Simulation summary

| crystal | symmetry | case | functional | remark | V/N [Å³/atom] | measured |
|---|---|---|---|---|---|---|
| rhombohedral barium bismuthate | - | +0.8% uniaxial strain along [0001] | r²SCAN | - | 17 | unstrained BaBiO3 (R-3): volume 16.52 Å³/atom (diffraction) |
| cubic CaSn₂ | Fd3̄m | - | r²SCAN+SOC | - | 29 | - |
| kesterite CZTSe | I4̄ | - | PET-OMat-S (machine-learned potential) | - | 24 | Cu2ZnSnSe4 (I-42m): volume 22.93 Å³/atom (diffraction) |
| rhombohedral Ga₅P₃Sb₂ | R3m | -0.8% uniaxial strain along [11-20] | SevenNet-0 (machine-learned potential) | - | 24 | - |
| tetragonal YMn₂GeSi | I4mm | - | GGA-PBEsol | - | 16 | - |
| orthorhombic NaLi₅Br₂I₄ | Cmmm | - | r²SCAN | - | 26 | - |
| monoclinic YScIn₂N₄ | C2/m | - | GGA-PBEsol | - | 13 | - |
| KAu | Fm-3m | - | LDA | - | 32 | - |
| monoclinic Ba₃Sr₂SnS₆ | C2 | - | r²SCAN | - | 30 | - |
| trigonal CsSrTlCl₆ | P312 | - | PET-MAD-S 1.6+D3(BJ) (machine-learned potential) | - | 37 | - |
| monoclinic SnGeSe₄ | C2 | -2% uniaxial strain along [100] | GGA-PBEsol | - | 28 | - |
| Cu3Au-type TiPt₃ | - | +1% uniaxial strain along [111] | PET-OMat-S (machine-learned potential) | - | 15 | unstrained TiPt3 (Pm-3m): volume 14.80 Å³/atom (diffraction) |
| trigonal Sc₂Cu₂GeSn | P3m1 | - | SCAN | - | 17 | - |
| tetragonal SrCr₂C₂ | I4/mmm | +0.5% biaxial strain in the (001) plane | vdW-DF-cx | - | 14 | - |
| CuInS2 | R3m | - | r²SCAN | - | 21 | CuInS2 (I-42d): volume 21.04 Å³/atom (diffraction) |
| Cd3Zn4Se7 | R3m | -2% biaxial strain in the (0001) plane | r²SCAN | - | 25 | - |
| B1 cadmium selenide | - | - | r²SCAN | - | 23 | CdSe (P63mc): volume 28.05 Å³/atom (diffraction) |
| tetragonal LuMgNO | P4/mmm | - | PET-OMAD-S (machine-learned potential) | - | 12 | - |
| ScZn2Al3 | P6/mmm | - | PET-OMat-S (machine-learned potential) | - | 18 | - |
| paramontroseite VO2 | Pnma | -2% biaxial strain in the (001) plane | optPBE-vdW | - | 11 | unstrained VO2 (Pnma): volume 11.21 Å³/atom (diffraction) |
| monoclinic SnSi₂Ge₂ | Cm | at 1.5 GPa | r²SCAN | - | 23 | - |
| triclinic WHfMoO₆ | P1 | - | GGA-PBEsol | not the ground state | 18 | - |
| trigonal PdCuSb₂ | P3̄m1 | - | r²SCAN | - | 20 | - |
| arsenopyrite-type FeAsTe | - | - | HSEsol | - | 17 | - |
| cubic RhAsSe | P2₁3 | - | MS-B86bl | - | 18 | - |
| monoclinic Rb₂SrSnPbSe₄ | Cm | - | vdW-DF3-opt1 | - | 32 | - |
| rhombohedral Al₅PBi₂Sb₂ | R3m | -0.8% biaxial strain in the (0001) plane | GGA-PBEsol | - | 28 | - |
| TaW3 | P4/mmm | - | LAK | - | 17 | - |
| Hg3As2I2 | P-1 | - | HSE06+D3(BJ) | - | 30 | - |
| tetragonal Ta₄WRu₃ | P4/mmm | - | MACE-MPA-0 (machine-learned potential) | - | 16 | - |
| monoclinic HfTiSnPtSe₈ | P2/m | - | rVV10 | - | 25 | - |
| Ni3In2Se2 | R-3m | - | r²SCAN | - | 17 | - |